{"compound": "C5H9LuN2O8", "space_group": "C2221", "measured": "volume 10.09 Å³/atom (293 K, diffraction)", "method": "r2SCAN+rVV10", "volume [Å³ per atom]": 9.9}
{"compound": "orthorhombic Mn2Pd5Pt", "space_group": "#55", "method": "r2SCAN meta-GGA", "states at Fermi level with spin-orbit coupling [per eV per atom]": 0.85}